First-principles data

| formula | space group | case | measured | theory | volume per atom [A^3/atom] |
|---|---|---|---|---|---|
| orthorhombic InGaSe₂ | I222, No. 23 | - | - | r2SCAN | 26.1 |
| monoclinic TiW | P2₁/m, No. 11 | +0.5% biaxial strain in the (001) plane | - | LDA | 15.4 |
| trigonal Pt₂Al₃ | P3̄m1, No. 164 | - | - | r2SCAN | 15.9 |
| Ta₃AlC₂ MAX phase | - | - | volume 13.18 Å³/atom (293 K, diffraction) | PBE | 13.4 |
| tetragonal GeSb₂Te₄ | I4̄m2, No. 119 | at 1.5 GPa | - | PBEsol | 29.8 |
| monoclinic NbW₂Mo | Pm, No. 6 | at 6 GPa | - | r2SCAN | 16.0 |
| rhombohedral CdZnSnGeO₆ | R3, No. 146 | - | - | PBEsol | 11.4 |
| orthorhombic TiMoN₂F₄ | Amm2, No. 38 | - | - | PBE+D3(BJ) | 15.0 |
| monoclinic InGaAlP₃ | Cm, No. 8 | - | - | r2SCAN | 22.0 |
| monoclinic Mg₆CdZnSe₈ | C2/m, No. 12 | - | - | PBE | 21.1 |
| orthorhombic Mo₃ReS₈ | Pmm2, No. 25 | - | - | vdW-DF-C09 | 17.2 |
| 2H-CuGaO2 | P63/mmc | -0.8% biaxial strain in the (0001) plane | unstrained CuGaO2 (R-3m): volume 11.32 Å³/atom (diffraction) | PBE | 11.3 |